Relaxed structures from a DFT study of interstitial Ni in Dy2O3 (Ia-3)

They can include metastable forms and reference structures, such as a clean host or a free molecule. Learned potentials proposed many of the starting structures, and made any amorphous part.

A periodic cell (Dy32NiO48, charge +3, atomic moments summing to 1 μB), relaxed in r2SCAN with forces of up to 0.18 eV/Å left:
81
Lattice="0 0 -10.5989 0 10.5989 0 10.5989 0 0" pbc="T T T"
Dy 2.658 2.987 -10.594
O 3.811 1.383 -9.563
O 6.78 3.964 -9.579
O 1.484 6.67 -9.54
O 9.027 9.242 -9.456
O 4.211 9.077 -9.253
O 9.543 1.528 -9.242
O 1.055 3.795 -9.222
O 6.653 1.091 -9.093
O 3.935 4.297 -9.118
O 6.631 7.071 -9.095
O 1.385 9.613 -9.142
O 9.115 6.635 -8.823
Dy 5.266 2.664 -8.296
Dy 0.189 7.989 -8.26
Dy 2.998 0.028 -7.968
Dy 8.272 0.157 -7.985
Dy 7.629 5.141 -7.914
Dy 2.304 5.27 -7.931
Ni 7.95 7.949 -7.949
Dy 0.036 2.634 -7.603
Dy 5.113 7.908 -7.639
O 6.786 9.262 -7.076
O 1.367 1.001 -6.782
O 9.248 4.208 -6.806
O 3.917 6.285 -6.757
O 9.27 8.826 -6.804
O 4.247 1.503 -6.677
O 6.358 3.77 -6.657
O 1.091 6.82 -6.646
O 6.874 6.655 -6.443
O 3.819 9.227 -6.359
O 9.121 1.335 -6.32
O 1.491 3.915 -6.336
Dy 5.237 0.032 -5.27
Dy 2.644 2.31 -5.305
Dy 7.968 2.974 -5.268
Dy 0 5.299 -5.301
Dy 5.302 5.262 -5.279
Dy 2.667 7.599 -5.253
Dy 0.028 0.034 -5.239
Dy 7.903 8.2 -5.134
O 6.773 1.365 -4.288
O 3.817 3.919 -4.255
O 1.49 9.22 -4.257
O 9.098 6.641 -4.2
O 6.294 9.128 -3.957
O 1.022 1.471 -3.935
O 9.565 3.805 -3.917
O 4.286 6.772 -3.921
O 3.928 1.02 -3.831
O 6.683 4.239 -3.785
O 1.381 6.336 -3.805
O 9.219 9.523 -3.834
Dy 5.302 2.644 -2.994
Dy 0.025 7.935 -2.986
Dy 7.607 0.034 -2.673
Dy 2.996 5.306 -2.659
Dy 8.294 5.264 -2.628
Dy 2.305 10.591 -2.642
Dy -0.001 2.654 -2.307
Dy 5.277 7.963 -2.314
O 9.218 1.06 -1.516
O 1.373 4.278 -1.468
O 6.681 6.375 -1.466
O 3.921 9.561 -1.495
O 6.335 1.493 -1.384
O 4.28 3.827 -1.366
O 1.016 9.124 -1.38
O 9.606 6.769 -1.344
O 6.802 9.257 -1.1
O 1.485 1.379 -1.045
O 9.128 3.933 -1.012
O 3.812 6.677 -1.043
Dy 7.998 7.697 -0.167
Dy 5.274 5.264 -0.061
Dy 0 0.035 -0.022
Dy 5.302 -0.001 0.001
Dy 7.933 2.324 -0.032
Dy 0.065 5.267 -0.03
Dy 2.634 8.298 -0.047

A periodic cell (Dy32NiO48, charge +1, atomic moments summing to 1 μB), relaxed in r2SCAN:
81
Lattice="0 0 -10.5989 0 10.5989 0 10.5989 0 0" pbc="T T T"
O 3.812 1.371 -9.568
O 6.78 3.92 -9.569
O 1.484 6.654 -9.569
O 9.069 9.201 -9.573
O 9.527 1.507 -9.25
O 1.042 3.807 -9.244
O 6.326 6.784 -9.232
O 4.253 9.099 -9.225
O 6.644 1.054 -9.128
O 3.919 4.251 -9.112
O 9.192 6.276 -9.144
O 1.343 9.542 -9.022
Dy 5.294 2.663 -8.305
Dy 10.561 7.797 -8.335
Dy 8.215 0.009 -7.99
Dy 7.578 5.285 -7.957
Dy 3.11 0.001 -7.944
Dy 2.314 5.284 -7.95
Dy 10.57 2.716 -7.636
Dy 5.302 7.929 -7.603
Ni 0.342 10.346 -7.58
O 1.415 1.113 -6.849
O 9.21 4.268 -6.796
O 3.915 6.346 -6.795
O 6.677 9.542 -6.794
O 4.282 1.487 -6.667
O 6.334 3.801 -6.679
O 1.023 6.767 -6.683
O 9.614 9.158 -6.734
O 9.143 1.345 -6.36
O 1.494 3.921 -6.349
O 6.8 6.676 -6.345
O 3.829 9.22 -6.33
Dy 2.681 2.326 -5.298
Dy 7.942 2.981 -5.312
Dy 0 5.285 -5.29
Dy 5.297 5.306 -5.301
Dy 2.626 7.621 -5.312
Dy 7.957 8.29 -5.315
Dy 5.311 10.585 -5.28
Dy 10.551 0.055 -5.053
O 6.813 1.357 -4.259
O 3.809 3.926 -4.267
O 9.107 6.672 -4.264
O 1.483 9.248 -4.213
O 1.081 1.533 -3.902
O 9.549 3.78 -3.936
O 4.235 6.8 -3.941
O 6.364 9.073 -3.94
O 3.939 1.041 -3.796
O 6.675 4.245 -3.827
O 1.37 6.343 -3.808
O 9.21 9.522 -3.767
Dy 5.306 2.652 -2.999
Dy 0.008 7.913 -2.967
Dy 2.991 5.296 -2.662
Dy 8.279 5.293 -2.67
Dy 2.337 0.001 -2.612
Dy 7.578 10.584 -2.636
Dy 10.595 2.665 -2.295
Dy 5.291 7.934 -2.323
O 9.22 1.029 -1.521
O 1.373 4.249 -1.511
O 6.653 6.328 -1.518
O 3.925 9.537 -1.492
O 6.335 1.485 -1.386
O 4.25 3.798 -1.385
O 9.541 6.78 -1.38
O 1.048 9.086 -1.338
O 9.091 3.918 -1.064
O 6.776 9.211 -1.051
O 1.48 1.359 -1.028
O 3.787 6.672 -1.046
Dy 7.926 2.317 -0.021
Dy 2.649 2.985 -0.007
Dy 5.288 5.292 -0.012
Dy 10.591 5.271 -0.035
Dy 7.921 7.584 -0.018
Dy 2.66 8.266 0.001
Dy 5.295 10.593 -0.02
Dy 10.549 10.592 -0.04
